Simulation summary

In experiments on Lu2WO6 (P2/c), the volume is 11.96 Å³/atom (300 K, diffraction). r²SCAN+U gives monoclinic Lu2WO6 (space group #13) a mean atomic volume of 12 Å^3/atom.
r²SCAN+rVV10 predicts that tetragonal RbBa3Hf3O8F3 (space group #129) has a mean atomic volume of 15 Å^3/atom.